Simulation summary

Task: estimate the PBEsol result for BaRaTe6 (P-4) (remark: doubtful).
Answer: total (electronic + ionic) dielectric constant 53.1

Task: estimate the PBEsol result for TiNbCN (P4mm).
Answer: bulk modulus B 305 GPa

Q: What does PET-OMAD-S (machine-learned potential) give for As2O3 (Fdd2)?
A: The volume per atom is 18.4 Å³/atom.
In the lab, As2O3 (P21/c) shows a volume of 15.30 Å³/atom (diffraction).

Q: What does LDA give for 2H-WTe2 (P63/mmc) (-1.6% uniaxial strain along [0001]) (remark: without LO-TO splitting)?
A: The top zone-centre optical mode is 249 cm⁻¹.

Task: estimate the PBEsol result for Rb2AcBiS4 (P2/m) (at 4 GPa).
Answer: total (electronic + ionic) dielectric constant 21.9

Task: estimate the optB88-vdW result for VIr3 (P6_3/mmc) (remark: doubtful).
Answer: N(E) within ~0.2 eV of E_F 0.420 states/eV per atom

Task: estimate the GFN1-xTB (tight binding) result for Al5P4As (I-4).
Answer: lowest zone-center optical phonon frequency (negative if imaginary) 115.2 cm⁻¹

Q: What does r2SCAN give for RuRhAl2 (P4/mmm)?
A: The volume per atom is 13.2 Å³/atom.

Task: estimate the OFR2 result for LaYO4 (Cm).
Answer: volume per atom 13.8 Å³/atom

Q: What does N12 give for VPb2I6 (C2/m) (remark: doubtful: it includes the strain energy of another functional's geometry)?
A: The formation enthalpy is -0.50 eV/atom.

Q: What does r2SCAN give for RaSe (Fm-3m) (on the lattice of RaTe)?
A: The direction-averaged optical dielectric constant is 4.380, the mean long-wavelength refractive index is 2.093 and the Δn (n_e − n_o) is 0.000.

Q: What does SevenNet-l3i5+D3(BJ) (machine-learned potential) give for dehydroxylated pyrophyllite (Al2Si4O11) (P-1) (under uniaxial strain of +0.75% in the [010] direction)?
A: The elastic strain energy is 0.354 meV atom⁻¹ and the σ_uniaxial (tensile > 0) is 1.159 GPa.

Task: estimate the r2SCAN result for BiSb3Nb4O16 (P1).
Answer: volume per atom 14.0 Å³/atom

Q: What does SG4 give for TlIrTe2 (P-3m1) (remark: without LO-TO splitting)?
A: The top zone-centre optical mode is 185 cm⁻¹.

Q: What does LDA give for ScCoFeGe2 (I-4m2) ((001)-plane biaxial strain: -0.75%)?
A: The lowest zone-center optical phonon frequency (negative if imaginary) is 147.2 cm⁻¹.

Task: estimate the optB88-vdW result for AgMn2GaTe4 (I-42m) (on the lattice of AgZn2GaTe4).
Answer: magnetic moment per atom 1.23 μ_B/atom

Task: estimate the LDA result for WPd2 (Immm).
Answer: lowest zone-center optical phonon frequency (negative if imaginary) 123.8 cm⁻¹

Q: What does LDA give for KNaTeBr6 (P312) (remark: without LO-TO splitting)?
A: The top zone-centre optical mode is 210 cm⁻¹.

Q: What does r²SCAN50 give for AgAlTe2O8 (C2/m)?
A: The calculated energy band gap is 6.31 eV.

Q: What does LAK give for ordered In0.5Ga0.25Al0.25P (Pm)?
A: The calculated energy band gap is 1.68 eV.
In the lab, In0.5Ga0.25Al0.25P (alloy, F-43m) shows a band gap of 2.25 eV (disordered alloy, at direct-indirect crossover composition).

Q: What does r2SCAN give for VCo2 (Immm) (remark: doubtful)?
A: The lowest zone-center optical phonon frequency (negative if imaginary) is 168.7 cm⁻¹.

Task: estimate the LDA result for SrCaMgS3 (C2/c).
Answer: calculated energy band gap 2.37 eV

Q: What does MS-PBEl give for ZrNiCuAl (F-43m) (-0.75% biaxial strain in the (001) plane)?
A: The calculated energy band gap is 0.00 eV.

Q: What does r2SCAN give for FeS (P6_3/mmc)?
A: The volume per atom is 12.2 Å³/atom.
Experimentally, FeS (P-62c) has a volume of 15.11 Å³/atom (diffraction).